NaLi2As (Fm-3m) was studied in mBEEF, where its formation enthalpy equals -0.71 eV atom⁻¹.
Within PET-OMat-S (machine-learned potential), Sn₅S₂Se₂Te (R3m) (-1.2% (101̄0) biaxial strain) is found to have a mean atomic volume of 27.9 A^3/atom.
Within AM05, In₄P₃As (Pmm2) (remark: doubtful: it includes the strain energy of another functional's geometry) is found to have a formation enthalpy of -0.21 eV atom⁻¹.
Within r2SCAN, WP₂ (C2/m) is found to have a unit-cell parameter a of 8.483 Å, a unit cell dimension b of 3.190 Å, a cell parameter along the c axis of 7.475 Å, a crystal density of 9.253 g/cm3, an average nearest-neighbor distance ⟨d_NN⟩ of 2.386 Å and a conventional unit cell angle β of 119.3 deg. As measured, it has a = 8.49, b = 3.162, c = 7.456 Å (alpha, monoclinic OsGe2-type, single crystal, single-crystal X-ray diffraction, on the paper's own axes) and a density of 9.3 g/cm³ (α).
Within PBEsol, ScInCO (R3̄m) is found to have a bulk modulus B_0 of 148 GPa.
Within PBEsol, InGa₂AlP₄ (I4̄) is found to have a bulk modulus B_0 of 80 GPa.
Within r2SCAN+D4, K₂HOCl (P2₁/m) is found to have a softest optical mode frequency at q = 0 (negative if unstable) of 57.37 cm⁻¹, a one-third of the trace of the high-frequency dielectric tensor of 2.289 and a long-wavelength refractive index n_∞ averaged over polarisation directions of 1.513.
MgBeSe₂ (Cm) was studied in vdW-DF3-opt1 (remark: doubtful), where its effective mass of electrons equals 0.20 mₑ.